Calculated properties

- RbBS2, slab cut parallel to the (11-20) plane, about 8 Å thick: HSE calculated min. direct gap 3.775 eV
- In3GaAs4 [P3m1]: HISS+SOC calculated min. direct gap 0.470 eV [observed: In0.75Ga0.25As (alloy, F-43m): band gap = 0.57 eV (12 K, band-to-band photoluminescence peak)]
- strontium disulfide [C2/c]: LDA calculated min. direct gap 1.385 eV
- LiCaGaF6(11-20) [P312], 7.6 Å film: HSE calculated min. direct gap 7.514 eV
- W2MoS6 [Cm]: r2SCAN+D3(BJ) calculated min. direct gap 1.134 eV
- SrSnS3 [R-3]: HSE calculated min. direct gap 2.837 eV
- ordered Mg0.5Cd0.5Te(110) [Pmn21], 11.9 Å film: vdW-DF-cx calculated min. direct gap 1.767 eV
- NaAgIn2Te4(100) [I-42m], 9.6 Å film: r2SCAN+rVV10 calculated min. direct gap 0.885 eV
- ordered SnS0.5Se1.5 [P-1], isolated sheet, 1 layer: SCAN+rVV10 calculated min. direct gap 1.238 eV
- Rb2KAt3(11-20) [P-3m1], 5.2 Å film: HSE calculated min. direct gap 3.980 eV
- ordered CdSe0.5Te0.5(110) [I-42d], 4.4 Å film: HSE calculated min. direct gap 2.750 eV
- InSbSSe2 [P3m1]: HLE17 calculated min. direct gap 0.967 eV
- Pt3TeS2Se3 [Cm], sheet, 3 layers: HSE06+D3(BJ) calculated min. direct gap 0.719 eV
- AgZn2AlSe4(100) [I-42m], 11.5 Å film: GGA-PBEsol calculated min. direct gap 1.269 eV
- HgZn2S2Se [R3m], (11-20) surface, 7.9 Å film: GGA-PBEsol calculated min. direct gap 1.498 eV
- Pb4CdS5(110) [I4], 19.4 Å film: TM calculated min. direct gap 1.294 eV
- Na2ThF6(11-20) [P-31m], 5.6 Å film: r2SCAN+D3(BJ)-ATM+SOC calculated min. direct gap 6.649 eV
- Li9BiSb2(001) [Immm], 13.9 Å film: GW (G0W0 from r2SCAN) calculated min. direct gap 1.725 eV
- Cs2WO2F4 [C2/m]: MS0 calculated min. direct gap 2.888 eV
- Tl4InBr5 [I4/m]: HISS+SOC calculated min. direct gap 2.563 eV
- RhTeCl [C2/m]: HSEsol calculated min. direct gap 1.654 eV [observed: band gap = 0.7 eV (295 K, transmission EELS excitation onset)]
- GaAlS2Se(010) [Cm], 9.3 Å film: HSE (remark: doubtful: the cells may differ in a second way, such as a distortion that only some of them made, so their differences needn't come from the stated change) calculated min. direct gap 3.328 eV
- CsInBr3(110) [Fm-3m], 8.0 Å film: r2SCAN+rVV10 calculated min. direct gap 2.428 eV
- BaAl2Ti2O8(10-11) [P-3], 12.3 Å film: HSEsol+SOC calculated min. direct gap 5.790 eV
- BaRhBiO6(11-20) [P312], 5.4 Å film: HSE calculated min. direct gap 1.365 eV, maximum spin magnetic moment on a single atom 0.000 Bohr magnetons
- NaMg2AlSe4(100) [I-42m], 15.7 Å film: GGA-PBEsol calculated min. direct gap 1.638 eV
- Ga2AlAsSe3(010) [Cm], 5.8 Å film: GGA-PBEsol (remark: doubtful: the cell's symmetry or starting geometry may have kept it from a lower structure) calculated min. direct gap 0.451 eV
- Cs2NaVO4 [P21/m]: HSE calculated min. direct gap 5.767 eV
- NaMg2InSe4(100) [I-42m], 6.2 Å film: r2SCAN+D3(BJ) calculated min. direct gap 1.925 eV
- In2Ga2Se3Te [Pm], sheet, 2 layers: HISS calculated min. direct gap 1.792 eV
- Ag2SiTe3(010) [Cc], 13.3 Å film: HISS+SOC calculated min. direct gap 1.599 eV
- Cu2HfSSe2(001) [C2/m], 6.6 Å film: HISS calculated min. direct gap 1.725 eV